- Ba2SbBr [P4/mmm, tetragonal], cell parameters taken from Sr2SbBr: HSE calculated band gap 0.0 eV
- Co3Al2Ge2 [Immm, orthorhombic], +1% (100) biaxial strain: r²SCAN lowest optical phonon at the zone centre (negative if imaginary) 105.5 cm⁻¹
- PtAgCu [P3m1]: GGA-PBEsol (remark: without LO-TO splitting) top optical phonon 228 cm⁻¹
- Ga2Al5P4As3 [R3m, rhombohedral]: HSE mean electron mass 0.34 electron masses
- CsCuS [Cmcm]: MACE-MPA-0 (machine-learned potential) shear modulus (Hill average) 5.46 GPa, Young's modulus (Hill average) 14.62 GPa, Poisson's ratio (Hill average) 0.339, longitudinal speed of sound in a polycrystal 2.654 km/s, transverse speed of sound in a polycrystal 1.310 km/s, elastic Debye temperature 128.3 K
- Ti2PtAuIn2 [P-6m2, hexagonal]: PBEsol+SOC calculated band gap 0.0 eV
- Rb2NaRhI4Br2 [C2/m, monoclinic]: HISS calculated band gap 2.6 eV
- V2Al [Cmcm, orthorhombic]: PET-OMat-S (machine-learned potential) lowest optical phonon at the zone centre (negative if imaginary) 143.8 cm⁻¹
- ScGa4AlSb6 [P3m1, trigonal]: r²SCAN mean electron mass 0.45 electron masses
- Hf2SnSe4Te2 [P3m1, trigonal]: rev-vdW-DF2 calculated band gap 0.0 eV
- Pb6S5Se [C2/m, monoclinic]: PET-MAD-S 1.6 (machine-learned potential) lowest optical phonon at the zone centre (negative if imaginary) 26.78 cm⁻¹
- BaAl2GaSi [I4mm, tetragonal]: r²SCAN (remark: doubtful: the cell and its end members may not have kept one structure) energy of mixing from BaGa3Si and BaAl3Si in the I4mm structure -26.63 meV/atom
- SrPdSn3 [I4mm, tetragonal]: r²SCAN density of states within about 0.2 eV of the Fermi level 0.324 states/eV per atom, Drude plasma energy (mean over directions) 4.550 eV, Drude plasma energy (in the basal plane) 4.874 eV, Drude plasma energy (along c) 3.819 eV, resistivity times mean free path, ρλ (mean over directions) 19.95 10⁻¹⁶ Ω m², resistivity times mean free path, ρλ (in the basal plane) 17.91 10⁻¹⁶ Ω m²
- SnTiO3 [P21/m, monoclinic], +1.2% (010) biaxial strain: HSE calculated band gap 3.1 eV [experiment: unstrained SnTiO3 (R-3): band gap = 1.82 eV (powder, diffuse reflectance)]
- NbMoSeTe3 [P3m1, trigonal], ε_biax = +3% in the (0001) plane, all other strains zero: r²SCAN+rVV10 (remark: without LO-TO splitting) top optical phonon 277 cm⁻¹
- LaMoN3 [Ama2, orthorhombic]: GGA-PBEsol lowest optical phonon at the zone centre (negative if imaginary) 69.58 cm⁻¹
- Y3LuB4 [Cm], +1.6% biaxial strain in the (001) plane: r²SCAN lowest optical phonon at the zone centre (negative if imaginary) 111.0 cm⁻¹
- NbPt [P4/mmm, tetragonal]: PET-OMAD-S (machine-learned potential) volume 16 Å³ per atom
- Co2AlGe2 [P-3m1, trigonal]: HSE12s+SOC density of states within about 0.2 eV of the Fermi level 0.247 states/eV per atom
- Mg3AuAl3Si2 [P-62m, hexagonal]: GGA-PBEsol elastic constant C33 151.0 GPa, elastic constant C44 41.01 GPa, Poisson's ratio (Hill average) 0.268, longitudinal speed of sound in a polycrystal 5.857 km/s, transverse speed of sound in a polycrystal 3.296 km/s, elastic Debye temperature 420.6 K
- Zr2WMo [P4mm]: HSE calculated band gap 0.0 eV
- Ba2YAgO4 [P4/mmm, tetragonal]: vdW-DF3-opt1 lowest optical phonon at the zone centre (negative if imaginary) 11.28 cm⁻¹
- Ga2NAs [P3m1, trigonal]: HSE density of states within about 0.2 eV of the Fermi level 0.093 states/eV per atom
- CrB-type YGe [Cmcm, orthorhombic], -3.6% strain applied along the [100] axis: r²SCAN+SOC density of states within about 0.2 eV of the Fermi level 0.510 states/eV per atom, mean Fermi velocity 4.534 10⁵ m/s, uniaxial stress, positive in tension -4.543 GPa